First-principles data

When neodymium aluminum oxide in Imma, orthorhombic is calculated with HSE06 (remark: 4f levels left out), the calculated band gap is 5.21 eV.
When NaSnP in R-3m is calculated with r2SCAN+rVV10, the calculated band gap is 0.82 eV. In experiments on NaSnP (P63mc), the band gap is 0.95 eV (powder, diffuse reflectance).
When Mg3WN4 in Pmn21 is calculated with HSE06, the calculated band gap is 4.46 eV.
We ran HSE06 on SnCN2 in R-3m, rhombohedral and found that its calculated band gap is 1.01 eV.